WSSe (space group #164), biaxially strained by +3% in the (0001) plane, cell otherwise fixed / PBE+D3(BJ) / lowest q = 0 optical phonon frequency ν$_{opt}$ (minus sign if imaginary) 23.20 cm^-1
In$_{2}$GaN$_{3}$ (space group #156) / r2SCAN0 / computed E$_{gap}$ 1.9 eV
NbWS$_{4}$ (space group #12), 3 GPa / PBE+D3(BJ) / unit cell dimension a 23.87 Å / b-axis lattice constant 3.202 Å / lattice parameter c 5.557 Å / density ρ 6.514 g/cm³ / average distance from each atom to its closest neighbor 2.408 Å / average distance from the Nb site to its 6 nearest neighbors 2.440 Å
SnMg$_{4}$SiO$_{8}$ (space group #216), -1.6% (001) biaxial strain / DFT-PBEsol / E$_{strained}$ − E$_{unstrained}$ 4.563 meV per atom / mean in-plane stress (negative in compression) -4.293 GPa
Er2GdY3Al18 (space group R3m) / PBE+U / average volume per atom 19 Å^3/atom
SrHfSb2Te2 (space group P4mm) / MS2 / computed E$_{gap}$ 0.0 eV
CuAu-ordered Ga$_{2}$PAs, +1.6% (001) biaxial strain / PBE+D3 / m$_{h}$* (harmonic average over directions) 0.106 m_0 / E$_{strained}$ − E$_{unstrained}$ 4.155 meV per atom / mean in-plane stress (negative in compression) 1.848 GPa
Zn$_{2}$STe (space group #156), -1.5% (11$\bar{2}$0) biaxial strain / PET-OMat-S (machine-learned potential) / E$_{strained}$ − E$_{unstrained}$ 3.164 meV per atom / mean in-plane stress (negative in compression) -1.369 GPa
Cu$_{2}$AgSb (space group #156), uniaxial strain ε = +0.75% along [11$\bar{2}$0] / DFT-PBE / near-Fermi-level density of states (DOS, window half-width ≈ 0.4 eV) 0.368 states/eV per atom / E$_{strained}$ − E$_{unstrained}$ 0.114 meV per atom / longitudinal stress in uniaxial tension (+) or compression (−) 0.230 GPa
Ge3C2Si (space group P63/mmc) / DFT-PBEsol / near-Fermi-level density of states (DOS, window half-width ≈ 0.4 eV) 0.273 states/eV per atom
CuCl (space group #129) / PET-MAD-S 1.6+D3(BJ) (machine-learned potential) (remark: without LO-TO splitting) / highest-frequency Γ mode without LO–TO splitting 258 cm^-1; vs lab value: CuCl (F-43m): highest zone-centre phonon = 166 cm⁻¹ (4.2 K, inelastic neutron scattering)
YScN$_{2}$ (space group #156), lattice fixed to that of ScInN$_{2}$ / DFT-HSE06 / computed E$_{g}$ (direct) 4.122 eV